Computed values

With HSE06+BSE, we obtain for AuPO4 (I-4) (in the unit cell of AuAsO4) a lowest direct exciton binding energy of 1.473 eV and a first bright exciton energy EX of 1.785 eV.
Calculations on orthorhombic InYO3 (+1.6% isotropic strain within the (010) plane) with PET-OMat-S+D3(BJ) (machine-learned potential) yield a V/N of 13.2 A^3/atom. Experiment gives unstrained InYO3 (P63cm) a volume of 13.86 Å³/atom (diffraction).
Calculations on Mo3SnSe8 (R-3) with GGA-PBEsol yield a density of states within about 0.4 eV of the Fermi energy of 0.683 states/eV per atom, a spin polarization near the Fermi level of -10.44 %, a VRH shear modulus G of 52.89 GPa, a Hill-averaged Young's modulus of 134.1 GPa, a C11 of 155.3 GPa and a C12 of 56.21 GPa.
With SCAN+rVV10, we obtain for ordered Al0.75Ga0.25O (P1) (uniaxial [001] strain of +2.4%) a V/N of 14.8 A^3/atom.